Simulation summary

Crystal, Space group, System, Functional, Remark, Result, lab value
V₃Co₄Ge₂Si₂, "Immm, #71", -, HSE06 hybrid DFT, -, calculated band-gap energy 0.00 eV, -
Ba₂IrCuCd₄, "Amm2, #38", -, PET-MAD-S 1.6 (machine-learned potential), -, softest optical mode frequency at q = 0 (negative if unstable) 45.90 cm^-1, -
GaAlPSb, "P4̄m2, #115", -, PET-OMAD-S (machine-learned potential), without LO-TO splitting, ω_max(Γ) 388 cm^-1, -
HgS, "P6₃/mmc, #194", -, rev-vdW-DF2, -, average volume per atom 21.7 Å³ per atom, HgS (F-43m): volume = 25.05 Å³/atom (diffraction)
Ba₂OTe, "P4/nmm, #129", -2% equibiaxial strain in (001), GAM, -, directionally averaged hole effective mass (harmonic mean) 0.503 m0; median optical excitation energy 4.972 eV; strain energy 8.478 meV atom⁻¹; half-trace of the in-plane stress tensor (compression negative) -1.934 GPa, -
Sc₂Ni₂S₇, "Fd3̄m, #227", -, HSE06 hybrid DFT, -, calculated band-gap energy 0.00 eV, -
Sr2MgNbO6, C2/m, +1.5% biaxial strain in the (001) plane, r2SCAN meta-GGA, -, average DOS within approximately ±0.2 eV of the Fermi level 0.612 states/eV per atom; strain energy 4.162 meV atom⁻¹; half-trace of the in-plane stress tensor (compression negative) 3.675 GPa, -
TaMnCoAl, "F4̄3m, #216", "+2.4% equibiaxial strain in (110), other strain components zero", HSE03, -, calculated minimum direct band gap 1.101 eV, -
Co₂Pt₂Ni, "Imm2, #44", -1.5% equibiaxial strain in (001), DFT (PBEsol), -, average volume per atom 12.3 Å³ per atom, -
Li4Sr4Bi3Sb, I4mm, "+1.5% uniaxial strain along [100], other dimensions held", PET-OMAD-S (machine-learned potential), -, strain energy 1.299 meV atom⁻¹; uniaxial tensile stress (negative in compression) 0.956 GPa, -
Ir₇Ni, "Fm3̄m, #225", -, DFT (PBEsol), without LO-TO splitting, ω_max(Γ) 219 cm^-1, -
CaAsS₃, "R3̄, #148", -, rev-vdW-DF2, -, directionally averaged hole effective mass (harmonic mean) 1.628 m0, -